cubic Na2LiRhH6 in #225 by HSE → enthalpy of formation -0.45 eV per atom
orthorhombic TiTaB3 in #63 by GGA-PBEsol → bulk elastic modulus 282 GPa
monoclinic BaRu2O8 in #12 by r²SCAN → magnetic moment 0.18 Bohr magnetons per atom
rhombohedral Ta2Nb4Al7 in #166 by SevenNet-l3i5 (machine-learned potential) → enthalpy of formation -0.31 eV per atom
trigonal SnGe in #156 by GGA-PBEsol → unit cell dimension a 4.315 Å, c lattice constant 21.35 Å
Hf3Co4Si4 in Immm, neutral Si-on-Co antisite, 33-atom cell by r²SCAN → density of states N(E) averaged over approximately EF ± 0.4 eV 0.494 states/eV per atom
hexagonal AgAlO2 (silver aluminium oxide) in #194 by r2SCAN0 → calculated maximum bandgap in the neighbourhood of the Fermi energy 3.925 eV, calculated energy gap between occupied and unoccupied states 3.925 eV [expt.: AgAlO2 (Pna21): band gap 2.83 eV]
orthorhombic WMoS3Se in #26, two-dimensional (2D) nanosheet, 2-layer by rVV10 → calculated smallest direct gap 1.255 eV
monoclinic Na2CdSnO4 in #10, neutral tin-on-cadmium antisite, 32-atom supercell, referenced to the pure elements by r²SCAN → formation energy E_f 1.58 eV
tetragonal U2Ni2In in #127, (100)-oriented surface, 7.4 Å slab by r²SCAN (remark: doubtful: the cell isn't fully relaxed) → work function 3.03 eV
orthorhombic Hf2TiIrO8 in #35 by r²SCAN → magnetic moment 0.08 Bohr magnetons per atom
tetragonal Hf3Sc3Ru4Ni2 in #139 by GGA-PBEsol → density of states N(E) averaged over approximately EF ± 0.4 eV 0.471 states/eV per atom, Hill-averaged shear modulus GH 79.22 GPa, E_Hill 205.6 GPa, maximum zone-centre vibrational frequency of the computational cell 291.0 cm^-1, enthalpy of mixing ΔH_mix from the P4/mmm end members Sc3Ru2Ni and Hf3Ru2Ni -43.35 meV atom⁻¹, Poisson's ratio (Hill) 0.297
Zr2Ge, (101) thin film, with a thickness of about 10 Å by HSE → calculated bandgap energy 0.00 eV
Sc3SiTe2 in C2/m, P substituting for Te (site 2 of 3), 1 in 12 by DFT-LDA → density of states N(E) averaged over approximately EF ± 0.4 eV 0.385 states/eV per atom
MnP-type WP in Pnma by HSE (remark: doubtful: it includes the strain energy of another functional's geometry) → enthalpy of formation -0.41 eV per atom
trigonal Mg3Y3PtCuZn in #143, neutral yttrium vacancy, supercell size: 27 atoms by OFR2 → density of states N(E) averaged over approximately EF ± 0.4 eV 0.773 states/eV per atom
tetragonal FePd9Sn2 in #123, neutral palladium-on-tin antisite, 24-atom supercell, referenced to the pure elements by GGA-PBEsol → formation energy E_f 1.98 eV
BaOsTeO6 in P312, neutral Ne interstitial, 27-atom cell by HSE → calculated energy gap between occupied and unoccupied states 1.278 eV, cell spin magnetic moment 6 μB, max. atomic spin moment ms 1.581 μB
tetragonal HfTiTaPd in #99, (110)-oriented surface, 4.6 Å slab by HSE → density of states N(E) averaged over approximately EF ± 0.2 eV 0.523 states/eV per atom
PdNi2Zn3, (110) film, about 8 Å thick, with Mn for the outermost Ni by HSE → spin polarization near the Fermi level -11.19 %, max. atomic spin moment ms 4.184 μB
BaMg2Au, (001) thin film, approximately 13 Å thick, indexed in the ordered unit cell, with In on the outermost Mg sites by SG4 → calculated bandgap energy 0.00 eV
HfZr6Ti5Fe2Se4 in Cm by r²SCAN → mass density 7.235 g/cm3, mean nearest-neighbor separation 2.615 Å, unit cell dimension a 7.328 Å, cell length b 12.67 Å, c lattice constant 6.888 Å, ∠(a, c) of the conventional cell 90.13 °
monoclinic AgAuS2 in #14, selenium at the sulfur position (3-fold site), x_Se = 3.12% by HSE → unit cell dimension a 6.297 Å, cell length b 8.940 Å, c lattice constant 6.476 Å, doped-site bond distance d_avg, averaged over the 3 nearest neighbours 2.502 Å, ΔV/V (per-atom volumes) 0.340 %
trigonal Ga2PSb in #156, tin at the antimony position (site 2 of 2), 1 out of 8 by PET-MAD-S 1.6 (machine-learned potential) → substitutional energy 0.86 eV